1. TiSeS (P-3m1): r2SCAN+rVV10 shear modulus μ 26 GPa, Young's modulus E 64 GPa
2. CaYGaGeO6 (No. 6), (021) slab: DFT-r2SCAN surface energy σ 1.39 J/m2
3. Li4MgIn2GeTe2S6 (No. 3): r2SCAN+rVV10 incompressibility 41 GPa
4. K2SiO3 (No. 64), (010) slab: DFT-r2SCAN surface energy σ 0.24 J/m2
5. CdTeI6 (No. 148): r2SCAN+rVV10 incompressibility 23 GPa
6. Sr2Ca7(O2)(OH)16 (C2/m), (001) surface: DFT-r2SCAN surface energy σ 0.13 J/m2
7. Cu3SCl2 (No. 44), (010) slab: DFT-r2SCAN surface energy σ 0.09 J/m2
8. Li3TaO4 (No. 12): DFT-r2SCAN mean atomic volume 9.3 Å³ per atom [experiment: Li3TaO4 (C2/c): volume 9.43 Å³/atom (293 K, diffraction)]
9. Li3Ca2PN4 (No. 4), (10-1) slab: DFT-r2SCAN surface energy σ 0.97 J/m2
10. Pt9Al (No. 189): DFT-PBEsol mean atomic volume 14.9 Å³ per atom
11. AlSI (No. 29): HSE06+D3 computed min. direct gap 4.19 eV, computed band gap including spin-orbit coupling 3.65 eV, density ρ 3.52 g/cm³, energy relative to competing phases 15 meV per atom
12. CaCoPt5Sb (No. 123): DFT-r2SCAN shear modulus μ 67 GPa, Young's modulus E 176 GPa
13. CaGeO3 perovskite (Pnma): DFT-r2SCAN mean atomic volume 10.4 Å³ per atom [experiment: volume 10.32 Å³/atom (diffraction)]
14. K8HC13O(OH)7 (No. 2): r2SCAN+rVV10 mean atomic volume 12.4 Å³ per atom
15. LiPbCu15Zn7Sn8S32 (P1): r2SCANh density ρ 4.61 g/cm³, energy relative to competing phases 17 meV per atom
16. IrPt14CuSi8 (No. 111), (112) slab: DFT-r2SCAN (remark: on the IrPt6Cu side of (112), next to Ir) r2SCAN CH4(g) dissociative chemisorption barrier 0.34 eV, r2SCAN E_act for CH4_ads dissociation 0.47 eV, ETS for CH4 dissociation in r2SCAN 0.34 eV, r2SCAN dissociative adsorption energy of CH4 (adjacent fragments) -0.04 eV
17. KFeMo2O8 (No. 164): r2SCAN+U shear modulus μ 24 GPa, Young's modulus E 60 GPa
18. In6Al6SbAs11 (No. 17): r2SCAN+rVV10 E_form -0.45 eV per atom
19. La6Rh5 (P-31m), (11-21) surface: DFT (LDA) surface energy σ 1.09 J/m2
20. SrLa2Y5NiBi6S2 (No. 186): r2SCAN+rVV10 shear modulus μ 38 GPa, Young's modulus E 95 GPa
21. Ce2AlN3 (No. 15): DFT-HSE06 computed energy gap 1.62 eV
22. SrLaIr4 (R-3m): DFT-r2SCAN density ρ 14.45 g/cm³, energy relative to competing phases 19 meV per atom, E_coh per atom 6.26 eV per atom, electronic density of states at the Fermi level N(EF) 1.05 per eV per atom
23. Ti5C4O2 (No. 12): DFT-r2SCAN shear modulus μ 150 GPa, Young's modulus E 369 GPa
24. Mn2Co2NiRhSn2 (No. 115): DFT-r2SCAN total magnetic moment per atom 1.38 μB/atom